Compound & Symmetry & System & Method & Remark & Result & experimental value \\
\hline
Sc2O3 & R-3 & - & GGA-PBE & doubtful: it includes the strain energy of another functional's geometry & formation enthalpy -3.56 eV atom⁻¹ & Sc2O3 (Ia-3): formation enthalpy -1909.9 kJ/mol, or -3.959 eV/atom (298 K) \\
chalcopyrite CuGaSe2 & - & under 1 GPa & GGA-PBE & - & volume per atom 22.3 Å³ per atom & CuGaSe2 (I-42d) at ambient pressure: volume 21.76 Å³/atom (293 K, diffraction) \\
Ni3Al4 & C2/m & +0.5% uniaxial strain along [010] & MEAM (force field) & doubtful: it relaxed to a cell whose proportions differ from the given one's by over 8% & total energy per atom referenced to zero strain 0.131 meV per atom; σ (uniaxial, tension positive) 0.603 GPa & - \\
orthorhombic iron zinc boride (Fe2ZnB2) & Cmmm & - & r2SCAN meta-GGA & - & total magnetic moment per atom 0.58 Bohr magnetons per atom & - \\
trigonal ordered In0.75Ga0.25N & P3m1 & under biaxial strain of +1% in the (0001) plane & GGA-PBEsol & - & volume per atom 14.7 Å³ per atom & - \\
rhombohedral Ag-Au-Sn compound Ag3Au3Sn2 & R-3m & - & PET-OMat-S (machine-learned potential) & - & formation enthalpy -0.05 eV atom⁻¹ & - \\
orthorhombic hafnium oxide (HfO2) & Pca2_1 & +2% strain applied along the [100] axis & GGA-PBE & doubtful & electron effective mass 1.62 m0 & - \\
monoclinic ordered Si0.375Ge0.625 & Pm & - & GFN1-xTB (tight binding) & - & volume per atom 23.4 Å³ per atom & - \\